PBEsol+D3 gives ZnSnO2 [P4mm] a computed smallest direct gap of 1.739 eV. In experiments on ZnSe (F-43m), the band gap is 2.67 eV (300 K, direct). PW91 predicts that zinc-blende ZnSe [F-43m] has a computed smallest direct gap of 1.145 eV. r2SCAN+D3(BJ) gives AlB7N8 [Cm] a computed smallest direct gap of 2.663 eV. DFT (PBEsol) predicts that Zn7SSe6 [Imm2] (+2.4% uniaxial strain along [100], other dimensions held) has a computed smallest direct gap of 1.189 eV. Experimentally, BaBiO2Cl (Cmcm) has a band gap of 3.71 eV (powder, UV-vis diffuse reflectance). DFT (PBE) predicts that BaBiO2Cl [Cmcm] has a computed smallest direct gap of 3.409 eV. DFT (PBE) gives BeMg2S2Se [P3m1] a computed smallest direct gap of 2.513 eV. LAK predicts that Pb2AlNbO6 [P4/mmm] has a computed smallest direct gap of 1.327 eV. DFT (PBE) gives In2GaAlO6 [P-6m2] (+3% biaxial strain in the (11-20) plane) a computed smallest direct gap of 1.618 eV. PBE0 predicts that Ge3Sn [P6_3mc] (remark: doubtful: the step to a band edge, which was taken from another method's bands, may not hold here) has a computed smallest direct gap of 0.238 eV. PBE+D3(BJ) predicts that Mo3WSe8 [Imm2] (+3.6% biaxial strain in the (010) plane) has a computed smallest direct gap of 1.004 eV. DFT (PBEsol) gives La4HfTi3O14 [R-3m] (-2.4% biaxial strain in the (0001) plane) a computed smallest direct gap of 2.968 eV. HSE06@PBE gives Au2BiAsO8 [C2] (+3% uniaxial strain along [100]) a computed smallest direct gap of 2.513 eV. GW (G0W0 from PBEsol) predicts that tetragonal perovskite lead(II) titanate (+1.5% uniaxial strain along [100]) has a computed smallest direct gap of 4.591 eV. HSE06@PBE gives KCaBr2I [Pmma] a computed smallest direct gap of 4.226 eV. DFT (PBEsol) predicts that zinc metasilicate (ZnSiO3) [Ibam] has a computed smallest direct gap of 3.486 eV. SCAN gives a sheet of Sn2Ge2S3Te a computed smallest direct gap of 0.971 eV.